Simulation summary

Compound & Space group & Case & experimental value & Functional & Remark & Result \\
\hline
cubic GaN & - & - & a = 4.52 Å (3C, 298 K) & hybrid DFT (HSE06) & - & lattice constant a 4.498 Å \\
CoCu5Sn6 & R-3 & - & - & DFT (r2SCAN) & - & lattice constant a 7.069 Å; lattice constant c 15.13 Å; density 8.282 g/cm³; mean distance to the nearest neighbour 2.540 Å; shortest distance between two atoms 2.479 Å \\
rhombohedral WMo$_5$Co$_7$ & R3m, no. 160 & Hf incorporated on the W sublattice, sublattice concentration 1/4 & - & DFT-PBEsol & - & lattice constant a 4.700 Å; lattice constant c 25.21 Å; mean distance from the doped site to its 16 nearest neighbours 2.803 Å; change in volume per atom 0.636 % \\
cubic TaNbMoRh & F$\bar{4}$3m, no. 216 & Ir incorporated on the Rh sublattice, sublattice concentration 1/8 & - & DFT (r2SCAN) & - & lattice constant a 6.382 Å; mean distance from the doped site to its 8 nearest neighbours 2.764 Å; change in volume per atom 0.040 % \\
Na3Ca2TaO6 & Fddd & N substituting for O (site 1 of 2), 1 in 12 & - & hybrid DFT (HSE06) & - & lattice constant a 6.636 Å; lattice constant b 9.476 Å; lattice constant c 19.70 Å; mean distance from the doped site to its nearest neighbour 2.089 Å; change in volume per atom 1.057 % \\
Ba2IrO4 & I4/mmm & - & a = 4.03, c = 13.333 Å (K2NiF4-type layered perovskite, tetragonal) & DFT (r2SCAN) & - & lattice constant a 4.011 Å; lattice constant c 13.35 Å; density 8.208 g/cm³; mean distance to the nearest neighbour 2.213 Å; shortest distance between two atoms 2.005 Å \\
orthorhombic LiSnBr$_3$ & Cmc2$_1$, no. 36 & - & - & r2SCAN+rVV10 & - & lattice constant a 4.315 Å; lattice constant b 21.89 Å; lattice constant c 6.598 Å; density 3.893 g/cm³; mean distance to the nearest neighbour 2.555 Å; mean spacing of the layers 10.95 Å \\
tetragonal PtNi$_3$Al$_4$ & I4/mmm, no. 139 & - & - & DFT (r2SCAN) & - & lattice constant a 4.111 Å; lattice constant c 23.61 Å \\
cation-ordered rock-salt Li$_3$NbO$_4$ & - & Cd incorporated on the Li sublattice, sublattice concentration 1/12 & - & hybrid DFT (HSE06) & - & lattice constant a 8.525 Å; mean distance from the doped site to its 6 nearest neighbours 2.259 Å; change in volume per atom 4.931 % \\
tetragonal MgSc$_2$Hf & P4/mmm, no. 123 & - & - & DFT (r2SCAN) & - & lattice constant a 3.246 Å; lattice constant c 8.888 Å; density 5.189 g/cm³; mean distance to the nearest neighbour 3.174 Å; shortest distance between two atoms 3.154 Å \\
rhombohedral Ag$_7$In$_6$ & R$\bar{3}$m, no. 166 & - & - & DFT (r2SCAN) & - & lattice constant a 5.715 Å; lattice constant c 28.51 Å \\
Ga3AlAs4 & P-4m2 & - & - & DFT (r2SCAN) & - & lattice constant a 4.013 Å; lattice constant c 11.31 Å \\
tetragonal ScRhAu$_2$ & P4/mmm, no. 123 & Lu incorporated on the Sc sublattice, sublattice concentration 1/8 & - & DFT (r2SCAN) & - & lattice constant a 3.965 Å; lattice constant c 4.238 Å; mean distance from the doped site to its 12 nearest neighbours 2.898 Å; change in volume per atom 0.720 % \\
tetragonal Ta$_2$Mo & P4/nmm, no. 129 & W incorporated on the Mo sublattice, sublattice concentration 1/8 & - & DFT (r2SCAN) & - & lattice constant a 3.231 Å; lattice constant c 9.895 Å; mean distance from the doped site to its 14 nearest neighbours 2.973 Å; change in volume per atom 0.066 % \\
EuGe2-type BaSi$_2$ & - & Ca incorporated on the Ba sublattice, 5.56% Ca doping & - & DFT (r2SCAN) & - & lattice constant a 4.047 Å; lattice constant c 5.359 Å; mean distance from the doped site to its 6 nearest neighbours 3.211 Å; change in volume per atom -0.854 % \\
tetragonal Nb$_2$PtNi & P4/mmm, no. 123 & Pd incorporated on the Ni sublattice, sublattice concentration 1/8 & - & DFT (r2SCAN) & - & lattice constant a 3.897 Å; lattice constant c 4.026 Å; mean distance from the doped site to its 12 nearest neighbours 2.817 Å; change in volume per atom 0.824 % \\
SrO4Cl2 & Ccce & - & a = 5.98, b = 12.752, c = 5.979 Å (293 K, diffraction, on the paper's own axes); SrO4Cl2 (phase not stated): density = 3.23 g/cm³ (298 K) & HSE06+D3 & - & lattice constant a 5.956 Å; lattice constant b 13.08 Å; lattice constant c 5.923 Å; density 3.203 g/cm³; mean distance to the nearest neighbour 1.702 Å; mean spacing of the layers 6.540 Å \\
triclinic KAsS$_3$ & P1, no. 1 & Cl incorporated on the S sublattice (2-fold site), sublattice concentration 1/18 & - & hybrid DFT (HSE06) & - & lattice constant a 4.631 Å; lattice constant b 8.112 Å; lattice constant c 7.941 Å; mean distance from the doped site to its nearest neighbour 2.287 Å; change in volume per atom 3.917 % \\
Ni$_6$Zn$_2$Ge & - & (10-10) film, ~12 Å thick, indexed on the ordered crystal's axes & - & DFT-PBEsol & - & lattice constant a 2.562 Å; lattice constant b 6.760 Å; mean distance to the nearest neighbour 2.395 Å; height between the outermost atoms 9.903 Å \\
hexagonal Zr$_6$PdSe$_2$ & P$\bar{6}$2m, no. 189 & - & - & DFT (r2SCAN) & - & lattice constant a 7.522 Å; lattice constant c 3.697 Å; density 7.440 g/cm³; mean distance to the nearest neighbour 2.792 Å; shortest distance between two atoms 2.671 Å \\
tetragonal Mg$_2$TiO$_4$ & - & W incorporated on the Ti sublattice, sublattice concentration 1/4 & - & DFT (r2SCAN) & - & lattice constant a 5.988 Å; lattice constant c 8.444 Å; mean distance from the doped site to its 6 nearest neighbours 2.027 Å; change in volume per atom 1.064 % \\
tetragonal AgCuHgSnS$_4$ & I$\bar{4}$, no. 82 & Mn incorporated on the Cu sublattice, sublattice concentration 1/8 & - & DFT (r2SCAN) & - & lattice constant a 5.767 Å; lattice constant c 11.15 Å; mean distance from the doped site to its 4 nearest neighbours 2.403 Å; change in volume per atom 1.071 % \\
In6PSb5 & Cm & - & - & DFT (r2SCAN) & - & lattice constant a 15.12 Å; lattice constant b 4.561 Å; lattice constant c 12.89 Å \\
MgCdZn2S4 & I-42m & - & - & DFT (r2SCAN) & - & lattice constant a 5.551 Å; lattice constant c 11.26 Å \\
YRu3AlSn & P-6m2 & Ga substituting for Al, 1 in 6 & - & DFT (r2SCAN) & - & lattice constant a 5.582 Å; lattice constant c 4.034 Å; mean distance from the doped site to its 6 nearest neighbours 2.539 Å; change in volume per atom -0.002 % \\
hexagonal Ti$_4$ZnInN$_2$ & P$\bar{6}$m2, no. 187 & - & - & DFT (r2SCAN) & - & lattice constant a 3.043 Å; lattice constant c 13.62 Å \\
monoclinic Li$_3$LuBr$_6$ & C2, no. 5 & - & - & DFT (r2SCAN) & - & lattice constant a 6.853 Å; lattice constant b 11.80 Å; lattice constant c 6.844 Å \\
tetragonal HfTiB$_4$ & I$\bar{4}$m2, no. 119 & Nb incorporated on the Ti sublattice, sublattice concentration 1/9 & - & DFT (r2SCAN) & - & lattice constant a 3.207 Å; lattice constant c 10.77 Å; mean distance from the doped site to its 12 nearest neighbours 2.433 Å; change in volume per atom 0.331 % \\
orthorhombic HfMnInS$_3$ & Cmcm, no. 63 & - & - & DFT (r2SCAN) & not the ground state & lattice constant a 3.693 Å; lattice constant b 13.85 Å; lattice constant c 9.984 Å \\
tetragonal Pd$_3$NiS$_4$ & P4$_2$/m, no. 84 & - & - & DFT (r2SCAN) & - & lattice constant a 6.398 Å; lattice constant c 6.544 Å \\
trigonal Hf$_6$CoSe$_2$ & P31m, no. 157 & Br incorporated on the Se sublattice, sublattice concentration 1/6 & - & DFT (r2SCAN) & - & lattice constant a 7.456 Å; lattice constant c 3.493 Å; mean distance from the doped site to its 9 nearest neighbours 2.900 Å; change in volume per atom 0.497 % \\
tetragonal Mg$_3$In$_2$Ge$_3$N$_8$ & P$\bar{4}$, no. 81 & - & - & hybrid DFT (HSE06) & - & lattice constant a 4.725 Å; lattice constant c 9.042 Å \\